Experiment gives unstrained GaP (F-43m) a volume of 20.24 Å³/atom (diffraction). According to MACE-MPA-0 (machine-learned potential), cubic gallium phosphide (+0.8% biaxial strain in the (001) plane) has a volume per atom of 21.0 Å³/atom.
At the PET-OMat-S (machine-learned potential) level, Pr2NiTiO6 [Fm-3m] (remark: without LO-TO splitting) shows a highest phonon wavenumber at q = 0 (without LO–TO splitting) of 804 cm⁻¹.
According to MACE-MPA-0 (machine-learned potential), YIn2GaO6 [R3] (remark: without LO-TO splitting) has a highest phonon wavenumber at q = 0 (without LO–TO splitting) of 584 cm⁻¹.
At the GGA-PBEsol level, Y2Se2Te [I-4m2] (at 4 GPa) shows a (V − V_0)/V_0 of -6.760 %.